Simulation summary

VMoN2 [P3m1] | r²SCAN | volume 9 Å³ per atom
SrSc₂TiO₆ [R32], at the lattice parameters of BaSc₂TiO₆ | r²SCAN (remark: doubtful) | hole mass (harmonic mean over directions) 1.729 m_e
In₅GaSe₅S [P3m1], +3% [11̄00] uniaxial strain, lateral dimensions fixed | PBEsol+D3 | energy relative to the unstrained cell 4.890 meV/atom | uniaxial stress, positive in tension 2.172 GPa
SrPbF₄ [R3̄m], under biaxial strain of +2% in the (0001) plane | GGA-PBE | mean electron mass 0.62 electron masses
zirconium disulfide [Fm3̄m] | GGA-PBEsol | volume 20 Å³ per atom
La₃Sn [Pm3̄m] | r²SCAN | volume 32 Å³ per atom [experimental value: volume 33.65 Å³/atom (diffraction)]
AlB₃As₄ [Imm2] | DFT-LDA (remark: doubtful: it includes the strain energy of another functional's geometry) | energy of formation 0.6 eV per atom
Sn₅Ge₇ [C2] | DFT-LDA | volume 23 Å³ per atom
PbSb2O6-type calcium metaantimonate [P3̄1m], under biaxial strain of +2.4% in the (101̄0) plane | GGA-PBE | calculated smallest direct gap 3.115 eV
GeBi₂Sb₂Te₇ [P3̄m1] | rev-vdW-DF2 (remark: doubtful: the gap is so narrow that the bands may be inverted) | hole mass (harmonic mean over directions) 0.053 m_e
SrZn₂Sb₂ [P3̄m1], +3% uniaxial strain parallel to [112̄0] | revTPSS (remark: doubtful) | density of states within about 0.2 eV of the Fermi level 0.049 states/eV per atom
GeSb₂Se₄ [I4̄m2], 1.5 GPa | GGA-PBEsol | volume 25 Å³ per atom
RuSi₂ [Fm3̄m] | r²SCAN | volume 15 Å³ per atom
Ga₂InNSb₂ [P3m1] | r2SCAN+SOC | density of states within about 0.2 eV of the Fermi level 0.238 states/eV per atom
silica [Pna2₁], +0.8% uniaxial strain parallel to [001] | GGA-PBEsol | volume 15 Å³ per atom [experimental value: unstrained SiO2 (P3121): volume 12.56 Å³/atom (diffraction)]
vanadium nitride [P6₃/mmc], under biaxial strain of -1% in the (0001) plane | GGA-PBE | volume 8 Å³ per atom [experimental value: unstrained VN (Fm-3m): volume 8.82 Å³/atom (293 K, diffraction)]
PtSi [Pm-3m] | r²SCAN | density of states within about 0.2 eV of the Fermi level 0.288 states/eV per atom | mean Fermi velocity 10.87 10⁵ m/s
Mo₂RuCo [P3m1] | MACE-MPA-0 (machine-learned potential) (remark: without LO-TO splitting) | top optical phonon 205 cm⁻¹
GeSi₂O₆ [C2], +2% uniaxial strain parallel to [001] | rigid-ion Morse (force field) (remark: without LO-TO splitting) | top optical phonon 1052 cm⁻¹
CrFeAl₂Ge₂ [P4̄m2], under biaxial strain of +1% in the (100) plane | GGA-PBE | density of states within about 0.2 eV of the Fermi level 0.430 states/eV per atom | spin polarisation near the Fermi level -31.77 % | largest spin moment on one atom 1.730 μB
Ni₂GeBi [Amm2] | GGA-PBE | largest spin moment on one atom 0.000 μB
InSbPAs [Pmm2] | SCAN (remark: doubtful) | mean Fermi velocity 9.906 10⁵ m/s
L12 Ni₃Fe [Pm3̄m] | BLYP | density of states within about 0.2 eV of the Fermi level 0.768 states/eV per atom | mean Fermi velocity 2.881 10⁵ m/s | spin polarisation near the Fermi level -62.40 % | largest spin moment on one atom 2.963 μB [experimental value: ordered moment 2.75 μB (for Fe, neutron diffraction)]
ordered Zr₀.₅Ti₀.₅O₂ [Cmmm], +0.75% uniaxial strain parallel to [001] | GGA-PBE | calculated band gap 2.0 eV [experimental value: unstrained Zr0.5Ti0.5O2 (alloy, Pbcn): band gap 3.65 eV (diffuse reflectance at room temperature)]
Cu₂InAlO₄ [Imm2], under biaxial strain of -2% in the (100) plane | GGA-PBEsol | longest distance from In to its first shell of neighbours 2.158 Å | strain normal to the (100) plane 1.890 %
Cu3Ga3Se2STe3, sheet | GGA-PBEsol (remark: doubtful) | ionization potential 4.9 eV
HfW2S3Se3, sheet | r²SCAN (remark: doubtful) | ionization potential 5.8 eV
AgMnAsS₃ [Cc], at the lattice parameters of AgHgAsS₃ | GGA-PBE | largest spin moment on one atom 4.244 μB
Pb₂RuSnO₆ [P4/mmm] | SevenNet-l3i5 (machine-learned potential) | volume 13 Å³ per atom
tetragonal scheelite BiVO4 [I41/a], -0.75% uniaxial strain along [110] | GGA-PBEsol | calculated smallest direct gap 2.125 eV
ordered Sc₀.₇₅Al₀.₂₅N [P4/mmm] | r²SCAN | volume 11 Å³ per atom
HfPtSe₄ [P2/m] | HSE | calculated band gap 0.6 eV